Simulation summary

L12 Pd3Au (space group Pm-3m), neutral Au vacancy, 32-atom cell, Au-rich by DFT (PBE) → defect formation enthalpy ΔHf 1.54 eV
PtAu₂Ga₃ (space group #5) by DFT (PBEsol) (remark: doubtful: the k-mesh, or the interpolation on it, may be too coarse) → density of states within about 0.4 eV of the Fermi energy 0.281 states/eV per atom
germanium nitride (Ge₃N₄) (space group #159), V(N)⁰ (site 3 of 4), supercell of 28 atoms, under nitrogen-rich conditions by BLYP (remark: doubtful: it includes the strain energy of another functional's geometry) → defect formation enthalpy ΔHf 1.78 eV
(1 0 0)-oriented HgZn₄Se₄Te surface (space group #44), 8.4 Å thick film by DFT (PBE) → ⟨dNN⟩ 2.484 Å, height difference between the highest and lowest nuclei in the film 6.967 Å, shortest nearest-neighbor distance 2.427 Å
Ti₂GaAs₃ (space group #187) by PET-OMAD-S (machine-learned potential) → ΔHf -0.55 eV per atom
PdTaNbS6 (space group Cm), neutral S interstitial, 27-atom cell, from the pure elements by DFT (LDA) (remark: doubtful: it includes the strain energy of another functional's geometry) → defect formation enthalpy ΔHf 0.84 eV
SnSi₃CGe₃ (space group #156), Ge(Sn)⁰, supercell of 32 atoms by DFT (PBEsol) → density of states within about 0.4 eV of the Fermi energy 0.090 states/eV per atom
Cs₂Sn₂Cl₃Br₃ (space group #38) by DFT (PBE) → mean atomic volume 38.2 Å³ per atom
(11-20)-oriented wurtzite gallium arsenide surface, 4.0 Å thick film by vdW-DF-C09 (remark: doubtful: it includes the strain energy of another functional's geometry) → surface energy σ 0.65 J/m2; vs lab value: GaAs (F-43m): surface energy = 0.76 J/m² (single crystal, (110) face, double cantilever beam)
Ba₂SrTi₃O₉ (space group #6), Sc(Ti) (site 1 of 2), 1/6 substitution by DFT (PBE) (remark: doubtful) → total spin moment per cell 0.474 μB, maximum local spin moment 0.043 μB
Cs₂Au₂I₅Br (space group #42) by PBE+D3(BJ) → CBM effective mass 0.24 m0
(1 1 0)-oriented cubic boron nitride surface, 3.8 Å thick film by HSE06@PBE → calculated smallest valence-to-conduction band gap at the same k-point 2.172 eV; vs lab value: BN (hexagonal (layered), P63/mmc): smallest direct gap = 6.42 eV (film, 300 K, photocurrent excitation spectroscopy)
InCu3O2 (space group R-3m), (0001) surface, 6.5 Å film by SevenNet-0 (machine-learned potential) → surface energy σ 0.24 J/m2
BaNbMnAs2 (space group I-4m2), (100) surface, 6.0 Å film by DFT (PBE) → density of states within about 0.2 eV of the Fermi energy 0.811 states/eV per atom, spin polarization near EF 3.36 %, maximum local spin moment 3.818 μB
ordered W₀.₂₅Mo₀.₇₅Te₂ (space group #187), V(Te)⁰ (site 4 of 4), 36-atom supercell, referenced to the pure elements by rVV10 → defect formation enthalpy ΔHf 1.91 eV
PbZrO3 (space group P4mm) by DFT (LDA) → mean atomic volume 13.9 Å³ per atom; vs lab value: PbZrO3 (Pbam): volume = 14.27 Å³/atom (100 K, diffraction)
(1 1 0)-oriented Fe₂Co₃Al surface (space group #123), 6.1 Å thick film by EAM (force field) → surface energy σ 1.70 J/m2
half-Heusler titanium cobalt antimonide, V(Ti)⁰, supercell of 24 atoms by DFT (r2SCAN) (remark: doubtful) → calculated largest energy gap near the Fermi level 0.337 eV
(11-20)-oriented Zr₂CN surface (space group #166), 9.9 Å thick film by rVV10 → workfunction 3.49 eV
MnFe₂Co₆Si₃ (space group #139), V(Co)⁰ (next to 4 Fe and 4 Si), 24-atom supercell, referenced to the pure elements by DFT (PBE) → defect formation enthalpy ΔHf 0.82 eV
dihafnium sulfide (Hf₂S) (space group #194), Br(S), 1/8 substitution by optB88-vdW → density of states within about 0.4 eV of the Fermi energy 0.505 states/eV per atom
ordered In₀.₅Ga₀.₅Te, Pb(Ga) in a sheet, 1/9 substitution by PBE+D3(BJ) (remark: doubtful) → total spin moment per cell 0.489 μB, maximum local spin moment 0.036 μB
hafnium monosilicide (HfSi) (space group #194) by DFT (PBEsol) → density of states within about 0.2 eV of the Fermi energy 0.347 states/eV per atom
HfSiO4 (space group Cmmm), (010) surface, 13.0 Å film by DFT (LDA) (remark: doubtful: it includes the strain energy of another functional's geometry) → surface energy σ 1.65 J/m2
TiPtSi₂ (space group #11) by PET-OMAD-S (machine-learned potential) → mean atomic volume 15.3 Å³ per atom
MoGeSi (space group #107), Sb(Ge), 1/9 substitution by DFT (PBEsol) → substitutional energy 1.31 eV
chalcopyrite copper gallium diselenide, V(Cu)⁰, supercell of 32 atoms by DFT (PBE) → mean outward NN displacement Δr around the defect -0.104 Å, largest atomic shift in the host crystal 0.111 Å
CdZnSeTe (space group R3m), (11-20) surface, 8.6 Å film by DFT (r2SCAN) → E_vac − E_VBM 5.74 eV
M'-YTaO4 (space group P2/c), (010) surface, 5.4 Å film by DFT (PBEsol) → ⟨dNN⟩ 1.943 Å, height difference between the highest and lowest nuclei in the film 4.521 Å, shortest nearest-neighbor distance 1.838 Å
GeBi3SbTe7 (space group P3m1), neutral O interstitial, 36-atom cell by rVV10 → largest atomic shift in the host crystal 0.453 Å
TaSi3C4 (space group P3m1) by DFT (PBE) → mean atomic volume 11.5 Å³ per atom
(1 0 0)-oriented ordered Hf₀.₅Zr₀.₅N surface (space group #59), 9.4 Å thick film by DFT (PBEsol) → ⟨dNN⟩ 2.169 Å, height difference between the highest and lowest nuclei in the film 7.830 Å, shortest nearest-neighbor distance 2.062 Å